C2H8Ag2ClN5O3S2 (P-1): theory against experiment

Volume. Calculations give 11.71 Å³/atom with r2SCAN+rVV10. In the lab it is 12.23 Å³/atom (173 K, diffraction).